First-principles data

cadmium selenide in P4/nmm, tetragonal by HSE06 hybrid DFT → computed band-gap energy 1.6 eV; vs experiment: CdSe (P63mc): band gap 1.75 eV (298 K)
RuO2 in Pa-3, (110) surface, 3.4 Å film by r2SCAN meta-GGA → computed band-gap energy 0.0 eV; vs experiment: bulk RuO2 (rutile, P42/mnm): band gap 0 eV (metallic, no gap)
AuInSe₂ in R3m, rhombohedral, nanosheet, 1 layer by DFT-LDA → computed band-gap energy 0.0 eV
Fe₃Sn (110) in Fm3̄m, cubic, 4.2 Å film by r2SCAN meta-GGA → computed band-gap energy 0.0 eV
hcp rhodium (0001) in P6₃/mmc, hexagonal, 11.0 Å film by DFT (PBE) → computed band-gap energy 0.0 eV; vs experiment: bulk Rh (Fm-3m): band gap 0 eV (a metal, no gap)
Mg2Sn3O8 in C2/m, (100) surface, 14.8 Å film by DFT (PBEsol) → computed band-gap energy 2.5 eV
Cd₅S₃SeTe in R3m, rhombohedral by r2SCAN meta-GGA → computed band-gap energy 0.3 eV
zirconia in P4₂/nmc, tetragonal by HSE06@PBE → computed band-gap energy 6.1 eV; vs experiment: band gap 5.8 eV (tetragonal)
L12 trinickel silicide by DFT-LDA → computed band-gap energy 0.0 eV; vs experiment: band gap 0 eV (metallic, no gap)
TlGaAlP3 in Imm2, (010) surface, 4.0 Å film by vdW-DF-cx → computed band-gap energy 1.3 eV
silicon, nanosheet by HSEsol → computed band-gap energy 0.0 eV
anatase hafnium oxide by DFT (PBEsol) → computed band-gap energy 4.3 eV; vs experiment: HfO2 (monoclinic, P21/c): band gap 5.7 eV
PbBrI in R3m, rhombohedral, nanosheet, 2 layers by DFT (PBE) → computed band-gap energy 2.5 eV
β-cristobalite silica (110) in I4̄2d, tetragonal, 7.1 Å film by r2SCAN+D4 → computed band-gap energy 4.3 eV; vs experiment: bulk SiO2 (phase not stated): band gap 9.0 eV (300 K)
kieserite-type MgH₂SeO₅ by DFT (PBE) → computed band-gap energy 3.4 eV
BN in P-6m2 by DFT-LDA → computed band-gap energy 4.2 eV; vs experiment: optical gap 6.04 eV (deep-UV cryogenic micro-photoluminescence of the exciton)
α-Ti in P63/mmc, (0001) surface, 4.6 Å film by DFT (PBE) → computed band-gap energy 0.0 eV; vs experiment: bulk Ti (P63/mmc): band gap 0 eV (a metal, no gap)
Al3InP2As2 in Pm by HSE06 hybrid DFT → computed band-gap energy 1.8 eV
TiCrN₂ in P4/mmm, tetragonal by r2SCAN meta-GGA → computed band-gap energy 0.0 eV
La₄BiSb (100) in I4mm, tetragonal, 4.7 Å film by DFT (PBE) → computed band-gap energy 0.0 eV
Mg₄CdSe₅ (112̄0) in R3m, rhombohedral, 6.4 Å film by DFT (PBE) → computed band-gap energy 2.3 eV
NaLiTaNbO₆ in R3, rhombohedral by DFT (PBE) → computed band-gap energy 3.2 eV
iron trigallide (001) in P4₂/mnm, tetragonal, 16.5 Å film by revPBE (remark: doubtful) → computed band-gap energy 0.0 eV
BaSrCuO3 in C2/m, (100) surface, 19.5 Å film by DFT (PBE) → computed band-gap energy 0.0 eV